formula & symmetry & case & method & volume [Å³/atom] & experimental value \\
\hline
CsCl-type RuV & - & at 16 GPa & DFT (PBEsol) & 12 & RuV (Pm-3m) at ambient pressure: volume 13.37 Å³/atom (diffraction) \\
Fe$_2$TiScC & P4/mmm, tetragonal & - & DFT-LDA & 12 & - \\
CeLaCd3Pb3 & P-4m2 & -1.2% biaxial strain in the (100) plane & DFT (PBEsol) & 26 & - \\
Al$_5$Ir$_2$Co$_2$Rh & P4/mmm, tetragonal & - & TM & 12 & - \\
BaSr2Ti3O9 & P-3m1 & +0.8% uniaxial strain along [11-20] & rigid-ion Morse (force field) & 12 & - \\
Zr$_2$SiC & P6$_3$/mmc, hexagonal & - & r2SCAN meta-GGA & 16 & - \\
PtAg$_2$Ti & P4/mmm, tetragonal & - & PET-OMat-S (machine-learned potential) & 17 & - \\
VMo3Se7Te & P3m1 & - & rev-vdW-DF2 & 21 & - \\